DFT results

tetragonal RhTaO₄ (space group #109) | r²SCAN | lattice constant a 6.687 Å | lattice parameter c 6.047 Å | density ρ 8.546 g/cc | mean nearest-neighbour (NN) spacing 1.971 Å | separation of the closest pair of atoms 1.927 Å
MgCd2ZnTe4 (space group Amm2) | PET-OMat-S (machine-learned potential) | average volume per atom 34 A^3/atom
TiO₂, (100)-cut slab, thickness t ≈ 12 Å | PW91 | IP 6.1 eV
trigonal Ge₂SbAuTe₅ (space group #156) | SevenNet-0 (machine-learned potential) | lowest zone-centre optic mode frequency (negative when imaginary) -38.83 1/cm
monoclinic Pb₃ZrTi₂O₉ (space group #6), Nb at the Ti position (Nb(Ti)) (5-fold site), 1-in-4 replacement | r²SCAN (remark: doubtful: it includes the strain energy of another functional's geometry) | substitutional energy 2.2 eV
monoclinic HfTiO₄(001) slab (space group #13), d_slab = 10.1 Å | GGA-PBEsol | E_surf 1.2 J/m^2
C15 CaIr2 (space group Fd-3m) | GGA-PBEsol | lattice constant a 7.487 Å [observed: a = 7.545 Å (powder)]
pyrite-type PdSe₂, Sb at the Se position (Sb(Se)), doped with 12.5% antimony | PW91 | electronic density of states near the Fermi level (within about 0.4 eV) 0.542 states/eV per atom
tetragonal MgPbO₂ (space group #99), two-dimensional structure, 2L | rev-vdW-DF2 (remark: doubtful) | electron affinity (EA) 2.5 eV
trigonal ZrTiVN₃ (space group #156) | PET-OMat-S (machine-learned potential) | ΔEf -1.5 eV atom⁻¹
CSi3 (space group R3m) | PET-MAD-S 1.6 (machine-learned potential) | average volume per atom 15 A^3/atom
tetragonal CeIr₂P₂ (space group #129) | GGA-PBEsol (remark: doubtful) | electronic density of states near the Fermi level (within about 0.2 eV) 0.766 states/eV per atom
orthorhombic HfTiSi₄(110) slab (space group #22), d_slab = 4.2 Å | GGA-PBEsol | mean nearest-neighbour (NN) spacing 2.456 Å | film thickness measured between the outermost atomic centers 3.034 Å | separation of the closest pair of atoms 2.390 Å
tetragonal Al₂PSb (space group #115) | GGA-PBEsol | harmonic mean of the directional hole effective masses 0.235 mₑ
TiTaNbC3 (space group P3m1), (11-20) surface, 7.7 Å film | DFT-LDA | mean nearest-neighbour (NN) spacing 2.098 Å | film thickness measured between the outermost atomic centers 6.234 Å | separation of the closest pair of atoms 2.017 Å
rock-salt ZrN (space group Fm-3m), (110) surface, 11.4 Å film | GGA-PBEsol (remark: doubtful: it includes the strain energy of another functional's geometry) | E_surf 3.0 J/m^2
trigonal Zr₃CN₂(10-10) slab (space group #164), d_slab = 11.4 Å | GGA-PBE (remark: doubtful) | electronic density of states near the Fermi level (within about 0.2 eV) 0.337 states/eV per atom
trigonal Zr₆CN₅ (space group #164) | r²SCAN | electronic density of states near the Fermi level (within about 0.4 eV) 0.287 states/eV per atom
tetragonal perovskite NaTaO₃ | GGA-PBE | arithmetic mean of the Voigt and Reuss shear moduli 110.8 GPa | modulus of elasticity (Hill average) 262.1 GPa | elastic tensor component C11 227.2 GPa | elastic tensor component C12 70.17 GPa | elastic tensor component C13 59.17 GPa | elastic tensor component C33 457.6 GPa
cubic RbF(001) slab (space group #225), d_slab = 13.7 Å | HSE06@PBE | IP 7.4 eV
monoclinic SnGeSiN₄ (space group #9) | GGA-PBEsol | static k value 14
rhombohedral Ga₄AlAs₂Sb₃ (space group #160), neutral Sb vacancy (V(Sb)) (next to 1 Al and 3 Ga), 30 atoms per supercell | GGA-PBEsol | electronic density of states near the Fermi level (within about 0.4 eV) 0.165 states/eV per atom
CsBC7 (space group Amm2) | HSE06@PBE | calculated band gap Eg 0.7 eV
orthorhombic LiGeNbO₅ (space group #62), neutral Li antisite on the Nb site (Li(Nb)), 32 atoms per supercell | GGA-PBE | total spin magnetic moment of the cell 4 Bohr magnetons | largest single-site spin moment (m_max) 1.111 Bohr magnetons